Simulation summary

Task: estimate the r2SCAN + SOC result for CsCrGe2Br8 (space group P-3).
Answer: magnetic anisotropy constant -0.020 MJ/m³ and magnetic anisotropy energy -0.046 meV per magnetic atom

Q: What does r2SCAN+rVV10 give for K2BaHgBi2 (space group Pmc21)?
A: The quadrupole coupling size (Hg) is 88.3 MHz and the highest NQR line (Hg) is 50.0 MHz.

Q: What does r2SCAN+rVV10 give for recoil-free γ-ray resonance absorption by iridium-193 in RhIrBi$_{6}$ (space group C2/m)?
A: The quadrupole splitting (Ir) is -0.12 mm/s, the field gradient Vzz (Ir) is -0.76 ×10²¹ V/m² and the field gradient's asymmetry (Ir) is 0.62.

Task: estimate the r2SCAN+rVV10 result for germanium(II) sulfide (space group P3m1).
Answer: rms displacement along one axis at 298 K (Ge) 0.132 Å and rms displacement along one axis at 298 K (S) 0.132 Å

Measurements on Cu3VO4 (I-42m) find an optical gap of 1.17 eV (roughly, at an unstated temperature, by diffuse reflectance, on a powder).
Q: What does GW (G₀W₀@r2SCAN) give for copper(I) orthovanadate (space group I$\bar{4}$2m)?
A: The theoretical band gap is 1.1 eV.

Q: What does r2SCAN+rVV10 with HSE06 band edges give for ZnAs(100) contacted by LuPd(100) (remark: this method failed a lab check: a barrier's change between two metals on one substrate)?
A: The electron barrier is 0.49 eV and the hole barrier is 0.42 eV.

Q: What does r2SCAN give for CrV3O10 (space group P-4m2)?
A: The Curie temperature is 121 K, the spin wave stiffness is 349 meV Å² and the exchange stiffness is 0.82 pJ/m.

Q: What does r2SCAN with HSE06 band edges give for substitutional chlorine on the oxygen site ($\mathrm{Cl_{O}}$) in baddeleyite-type titania (space group P2$_{1}$/c) (site 4e at 0.44 0.18 0.65, in the growth that favours it most) (remark: further charges may be stable)?
A: The formation energy with Fermi level at valence band top (charge +1) is -0.15 eV.

Task: estimate the r2SCAN+rVV10 result for the 197Au Mössbauer spectrum of YAuTe2 (space group Cc).
Answer: quadrupole splitting (Au) 4.31 mm/s, field gradient Vzz (Au) 39.9 ×10²¹ V/m² and field gradient's asymmetry (Au) 0.34

Q: What does r2SCAN give for Cu$_{2}$GaBS$_{4}$ (space group I$\bar{4}$)?
A: The hole polaron mass is 1.3 m_e.

Task: estimate the r2SCAN with HSE06 band edges result for the nitrogen self-interstitial ($\mathrm{N_{i}}$) in β-NaFeO2-type cadmium germanium nitride (in equilibrium with the phases into which the crystal would decompose) (remark: further charges may be stable).
Answer: formation energy with Fermi level at valence band top (charge +3) 0.68 eV and formation energy with Fermi level at valence band top (charge +2) 1.03 eV

Q: What does r2SCAN give for recoil-free γ-ray resonance absorption by gold-197 in Pd$_{3}$Cu$_{4}$Au$_{2}$ (space group C2/m)?
A: The quadrupole splitting (Au) is 0.95 mm/s, the field gradient Vzz (Au) is 8.93 ×10²¹ V/m² and the field gradient's asymmetry (Au) is 0.15.